ZnRb$_2$Se$_2$ (Ibam, #72) was studied in DFT-r2SCAN, where its mean atomic volume equals 32 Å³/atom. A15 AuV$_3$ (+0.8% biaxial strain in the (110) plane) was studied in PET-MAD-S 1.6 (machine-learned potential), where its mean atomic volume equals 14 Å³/atom. Experiment gives unstrained AuV3 (Pm-3m) a volume of 15.57 Å³/atom (diffraction). Within r2SCAN+rVV10, SnNi$_2$Ba$_2$SbGe$_4$ (Amm2, #38) is found to have a mean atomic volume of 22 Å³/atom. Ag$_5$Si (P-62m, #189) was studied in DFT-r2SCAN, where its mean atomic volume equals 17 Å³/atom. Within EAM (force field), Pt5Au (P4/mmm) (-1.2% biaxial strain in the (001) plane) is found to have a mean atomic volume of 16 Å³/atom. Within PET-OMAD-S (machine-learned potential), AuPt$_2$Mg$_3$ (P4/mmm, #123) (+1.5% biaxial strain in the (110) plane) is found to have a mean atomic volume of 16 Å³/atom. GaPd$_2$Y$_3$ (P4/mmm, #123) was studied in DFT-HSE06, where its mean atomic volume equals 22 Å³/atom. W$_2$HfTa$_3$ (P4/mmm, #123) was studied in DFT-r2SCAN, where its mean atomic volume equals 18 Å³/atom. Within PET-OMat-S+D3(BJ) (machine-learned potential), ordered Al$_{0.5}$Ga$_{0.5}$N (P3m1, #156) (2 + 2 superlattice) is found to have a mean atomic volume of 11 Å³/atom. Within DFT-PBEsol, In$_2$GaB$_2$As$_5$ (Cm, #8) is found to have a mean atomic volume of 20 Å³/atom. ordered Si$_{0.75}$Ge$_{0.25}$ (C2/m, #12) was studied in PET-MAD-S 1.6 (machine-learned potential), where its mean atomic volume equals 21 Å³/atom. SnCuAg (Amm2, #38) was studied in PET-OMat-S (machine-learned potential), where its mean atomic volume equals 19 Å³/atom. ordered Co$_2$Hf$_{0.5}$Ti$_{0.5}$Si$_2$ (Cmmm, #65) was studied in DFT-HSE06, where its mean atomic volume equals 13 Å³/atom. scheelite lutetium niobate (I4$_1$/a, #88) was studied in r2SCAN+rVV10, where its mean atomic volume equals 12 Å³/atom. Cu$_2$Pd$_3$V (P4/mmm, #123) was studied in HISS+SOC, where its mean atomic volume equals 14 Å³/atom. In$_2$MgBaGe (Imm2, #44) was studied in DFT-r2SCAN, where its mean atomic volume equals 28 Å³/atom. Hf$_2$GeC (P4/mmm, #123) was studied in DFT-PBEsol, where its mean atomic volume equals 16 Å³/atom. ZnHfSc$_2$ (P4/mmm, #123) was studied in DFT-r2SCAN, where its mean atomic volume equals 21 Å³/atom. Within CHGNet 0.3.0 (machine-learned potential), MgBaSO (Cmcm, #63) is found to have a mean atomic volume of 21 Å³/atom. ordered ZnS$_{0.5}$Se$_{0.5}$ (I4$_1$/amd, #141) (at 2 GPa) was studied in DFT-PBEsol, where its mean atomic volume equals 17 Å³/atom. wurtzite CdS (P63mc) (-1% uniaxial strain along [11-20]) was studied in PET-OMAD-S (machine-learned potential), where its mean atomic volume equals 25 Å³/atom. Measurements on unstrained CdS (P63mc) find a volume of 25.12 Å³/atom (diffraction). Ni$_2$YLa (Pm, #6) was studied in DFT-r2SCAN, where its mean atomic volume equals 21 Å³/atom. Mo3WN4 (P-6m2) was studied in DFT-PBEsol, where its mean atomic volume equals 10 Å³/atom. GaAsO4 (Cmmm) was studied in MACE-MPA-0 (machine-learned potential), where its mean atomic volume equals 10 Å³/atom. In experiments on GaAsO4 (P3121), the volume is 13.61 Å³/atom (173 K, diffraction). Within r2SCAN+rVV10, MoTiZr (I4mm, #107) is found to have a mean atomic volume of 18 Å³/atom. silver aluminum sulfide (P3m1, #156) (+1.5% biaxial strain in the (11-20) plane) was studied in DFT-PBEsol, where its mean atomic volume equals 18 Å³/atom. In experiments on unstrained AgAlS2 (P3m1), the volume is 18.14 Å³/atom (diffraction). zinc oxide (P6$_3$mc, #186) (+1% biaxial strain in the (11-20) plane) was studied in r2SCAN0, where its mean atomic volume equals 12 Å³/atom. alpha-tin (+3% biaxial strain in the (001) plane) was studied in DFT-PBEsol, where its mean atomic volume equals 36 Å³/atom. When unstrained Sn (Fd-3m) is measured, the volume is 34.19 Å³/atom (diffraction). Ga2AlBSb4 (P3m1) (+1% biaxial strain in the (0001) plane) was studied in r2SCAN+SOC, where its mean atomic volume equals 27 Å³/atom. Within DFT-r2SCAN, In$_2$Ag (P4/nmm, #129) is found to have a mean atomic volume of 23 Å³/atom. In the lab, In2Ag (I4/mcm) shows a volume of 22.17 Å³/atom (diffraction). Al$_3$TlInSb$_5$ (Imm2, #44) was studied in DFT-r2SCAN, where its mean atomic volume equals 32 Å³/atom. PbHgS (P3m1, #156) was studied in MS0, where its mean atomic volume equals 29 Å³/atom.